Simulation summary

Formula	Space group	System	measured	Theory	Vacuum work function [eV]
C (carbon)	R3̄m, rhombohedral	(0001)-oriented surface	C (graphite (HOPG), P63/mmc): work function 4.56 eV ((0001) face, UPS secondary electron cut-off)	r²SCAN+D4	4.29
(111)-oriented Ga1 Ge1 Mn1 surface	P4/nmm, tetragonal	-	-	r2SCAN	4.31
(110)-oriented La3 Ni3 Sb4 surface	I4̄3d, cubic	spin polarization neglected	-	r2SCAN	3.82
PrMnSi	P4/nmm	(001) surface	-	r2SCAN	2.48
(0001)-oriented CdI2-type rhodium ditelluride surface	-	-	-	r²SCAN+rVV10	5.22
(100)-oriented β-yttrium surface	-	-	Y (hcp, P63/mmc): work function 3.1 eV (polycrystal)	r²SCAN+rVV10	2.90
TiGeSi	Cmcm	(131) surface	-	r2SCAN	4.46
Ta3MoS8	P63/mmc	(0001) surface	-	r²SCAN+rVV10	6.16
(011̄8)-oriented Mg4 Ni1 Rh3 surface	R3̄m, rhombohedral	spin polarization neglected	-	r2SCAN	4.20
(331)-oriented Heusler Zr₂TiAl surface	-	-	-	r2SCAN	3.60
Ir3Sn4	Pnma	(101) surface	-	r2SCAN	4.39
(112̄2)-oriented Ac1 Al1 Ca1 surface	P6₃/mmc, hexagonal	-	-	r2SCAN	2.70